Simulation summary

When MnRh (space group Pm-3m, #221) is calculated with DFT (r2SCAN), the average volume per atom is 14 A^3/atom. Experimentally, it has a volume of 14.10 Å³/atom (diffraction).
When MgMoRuIr (space group F-43m, #216) (on the lattice of MgTaRuIr) is calculated with DFT-PBEsol, the density of electronic states g(E) within roughly 0.2 eV on either side of the Fermi level is 1.293 states/eV per atom, the mean Fermi velocity ⟨vF⟩ is 2.050 10⁵ m/s and the largest single-site spin moment (m_max) is 0.000 Bohr magnetons.